{"compound": "SeS (selenium monosulfide)", "space_group": "P1, no. 1", "system": "(010) plane strained biaxially by +3%, remaining dimensions unchanged", "method": "r2SCAN+D3(BJ)", "remark": "doubtful: it relaxed to a cell whose proportions differ from the given one's by over 8%; without LO-TO splitting", "ω_max(Γ) [cm⁻¹]": 429}
{"compound": "cubic thoria", "system": "at p = 6 GPa", "method": "GGA-PBEsol", "remark": "without LO-TO splitting", "ω_max(Γ) [cm⁻¹]": 470, "experiment": "ThO2 (Fm-3m): highest zone-centre phonon 466 cm⁻¹ (by Raman spectroscopy, on a single crystal)"}